First-principles data

1. RbMnI3 [P-1]: r²SCAN+U+rVV10 maximum sphere-projected spin moment 4.46 μ_B
2. Li2NiW2O8 [P-1]: r²SCAN+U maximum sphere-projected spin moment 1.71 μ_B; vs lab value: ordered moment 1.8 μB (triclinic, for Ni, 1.5 K, neutron powder diffraction)
3. Rb2TlFeO4 [I-4]: r²SCAN+U maximum sphere-projected spin moment 3.74 μ_B
4. CrSiSe3 [R-3]: r²SCAN+rVV10 maximum sphere-projected spin moment 2.92 μ_B